compound	symmetry	case	method	remark	calculated smallest direct gap [eV]	lab value
Ga$_3$AsSb$_2$(100)	Imm2	8.4 Å film	hybrid DFT (HSE06)	-	1.518	-
K$_4$HfCS$_6$(010)	Imm2	17.0 Å film	DFT (PBEsol)	-	1.735	-
anatase-type ZrO$_2$(110)	-	7.0 Å film	DFT (PBEsol)	-	3.334	bulk ZrO2 (monoclinic, P21/c): smallest direct gap 5.3 eV (electron energy loss spectroscopy)
Cd$_2$SSe(11-20)	P3m1	8.4 Å film	HSE06@PBE	-	2.522	-
B1 PbS(110)	-	4.2 Å film	hybrid DFT (HSE06)	-	2.606	bulk PbS (rocksalt, Fm-3m): smallest direct gap 0.41 eV (300 K)
ZrSiC2	P63mc	(11-20) surface, 5.0 Å film	HSE06@PBE	-	0.822	-
trirutile MgTa$_2$O$_6$(001)	-	18.4 Å film	HSE06@PBE	-	4.709	bulk MgTa2O6 (P42/mnm): band gap 4.28 eV (absorption edge in optical transmission)
CuTe2I	P21/c	(110) surface, 8.0 Å film	PW91	doubtful: the gap is so narrow that the bands may be crossed or inverted	0.138	bulk CuTe2I (P21/c): optical gap 1.2 eV (single crystal, 298 K, spectral reflectance)
CaHfO$_2$F$_2$(11-20)	R3m	5.5 Å film	HSE06@PBE	-	6.185	-
CaCd2C3N6	C2/m	(010) surface, 10.7 Å film	PBE0@PBE	-	4.666	-
rock-salt NaF	Fm-3m	(001) surface, 11.4 Å film	HSE06@PBE	-	7.794	bulk NaF (Fm-3m): band gap 11.5 eV
reidite (ZrSiO$_4$)	-	-	DFT (PBE)	-	4.290	-